Simulation summary

Compound; Space group; Case; Method; Remark; Result; measured
PtPbBiO6; P312; -; SG4; -; cell volume per atom 14.0 Å³/atom; -
CuHfTi; P4/nmm, no. 129; -; DFT-HSE06; doubtful: it includes the strain energy of another functional's geometry; E_form -0.10 eV per atom; -
HgMg3SeTe3; P3m1; -; DFT-HSE06; -; cell volume per atom 32.2 Å³/atom; -
Ba2Ir2CuRhB4; C222; -; DFT-PBEsol; -; cell volume per atom 16.8 Å³/atom; -
C4CoHgN4SSe3; P1, no. 1; -; DFT-PBEsol; -; "isotropic shear modulus μ (Hill approximation) 3.43 GPa; Young's modulus (Voigt–Reuss–Hill average) 8.87 GPa; maximum local spin moment 2.252 μ_B; ν_VRH 0.295; polycrystalline longitudinal sound velocity 1.834 km s⁻¹; transverse wave speed c_T in a polycrystalline solid 0.989 km s⁻¹"; -
Heusler Co2GaMn; -; +4.5% [111] uniaxial strain; DFT (LDA); -; computed E_g 0.00 eV; unstrained Co2GaMn (L2_1 full Heusler, Fm-3m): band gap = 0 eV (metallic, no gap)
HgMg3Te4; Amm2, no. 38; +2% strain along [001], no Poisson relaxation; CAM-B3LYP; -; computed lowest direct bandgap 4.204 eV; -
CaNi2Zr2; I4/mmm, no. 139; -; PET-OMat-S (machine-learned potential); -; cell volume per atom 20.5 Å³/atom; -
Cd2SSe; I41/amd; -; CHGNet 0.3.0 (machine-learned potential); -; lowest optical phonon frequency at Γ (imaginary shown as negative) -89.80 cm-1; -
NiPt2W; P4/mmm, no. 123; -; r2SCAN-L; -; magnetic moment per atom 0.43 μB per atom; -
AgCa3Sr; Pm-3m, no. 221; -; BEEF-vdW; -; "polycrystalline longitudinal sound velocity 3.638 km s⁻¹; transverse wave speed c_T in a polycrystalline solid 2.046 km s⁻¹; θ_D^el 194.0 K"; -
GaNi2Zn; P4/mmm, no. 123; -; LAK; doubtful: it includes the strain energy of another functional's geometry; E_form -0.25 eV per atom; -
rocksalt gallium nitride; -; +2% [001] uniaxial strain; DFT-PBEsol; -; computed lowest direct bandgap 2.549 eV; unstrained GaN (2H, P63mc): band gap = 3.4 eV
GeMo2Sb2Si; P-4m2, no. 115; -; r2SCAN+D3(BJ); -; E_form -0.06 eV per atom; -
scandium vanadate; Cmcm, no. 63; -; PBEsol+U; -; hole conductivity effective mass (directional harmonic mean) 2.496 m₀; -
CoIr3Ti2; R-3m, no. 166; -; DFT (LDA); -; density of electronic states g(E) within roughly 0.2 eV on either side of the Fermi level 1.295 states/eV per atom; -